DFT results

| compound | symmetry | case | measured | theory | remark | result |
|---|---|---|---|---|---|---|
| φ-AgIn2 | I4/mcm | - | - | r2SCAN | - | density of states within about 0.2 eV of the Fermi energy 0.380 states/eV per atom |
| B5PAs3Sb | R3m, No. 160 | +1% biaxial strain in the (0001) plane, other dimensions held | - | GFN1-xTB (tight binding) | - | average electron effective mass 0.39 m_e |
| ScZr4TiSn4 | P4/m | - | - | PBEsol | - | ΔHf -0.5 eV per atom |
| Pb2FeTaO6 | Pmm2, No. 25 | +2% uniaxial strain along [001], other dimensions held | - | r2SCAN | not the ground state | computed electronic band gap 0.4 eV |
| Y2Cu4Sb5 | I4/mmm, No. 139 | - | - | HSE06 | - | cell volume per atom 22 Å^3/atom |
| CoNi | Pmma, No. 51 | - | - | PBEsol | - | cell volume per atom 10 Å^3/atom |
| wurtzite-stannite Cu2CdGeS4 | Pmn21 | +1% biaxial strain in the (010) plane | unstrained Cu2CdGeS4 (orthorhombic wurtzite-like, Pmn21): band gap = 2.05 eV (quoted from earlier experiment) | CAM-B3LYP | - | computed min. direct gap 4.513 eV |
| YPtNi3Pd | Imma, No. 74 | - | - | SevenNet-0 (machine-learned potential) | without LO-TO splitting | maximum zone-center phonon frequency (no LO-TO splitting) 316 cm-1 |
| Pd5Cu | P-6m2, No. 187 | - | - | SevenNet-0 (machine-learned potential) | - | cell volume per atom 15 Å^3/atom |
| Sc2Cu2GeSiSb2 | P-4m2, No. 115 | - | - | PBEsol | - | K0 92 GPa |
| Fe2Co3Pd4 | C2/m, No. 12 | - | - | PBEsol | - | density of states within about 0.2 eV of the Fermi energy 0.926 states/eV per atom; degree of spin polarisation around EF -70.56 %; maximum atom-resolved spin moment 2.947 μ_B |
| Cd2NiC10N4O8H14Cl4 | P-1 | - | - | DSH | doubtful: the run may have ended in a false, metastable or unconverged electronic or spin state | net magnetic moment μ 0.0 μB per atom |
| MoWCu2Rh2 | Imm2, No. 44 | - | - | r2SCAN | - | mass density 12.37 g/cm^3; nearest-neighbor distance averaged over all atoms 2.534 Å; unit-cell parameter a 4.691 Å; b lattice parameter 5.115 Å; c-axis length 6.855 Å; mean distance between the molybdenum site and the 16 closest atoms 2.897 Å |
| Sc2MnCuSi4 | Amm2, No. 38 | - | - | PBEsol | - | cell volume per atom 14 Å^3/atom |
| Cu2InGaS4 | I-42m, No. 121 | at 3 GPa | - | PBEsol | - | computed min. direct gap 0.385 eV |
| Pt5CuP | P4/mmm, No. 123 | - | - | PBEsol | without LO-TO splitting | maximum zone-center phonon frequency (no LO-TO splitting) 352 cm-1 |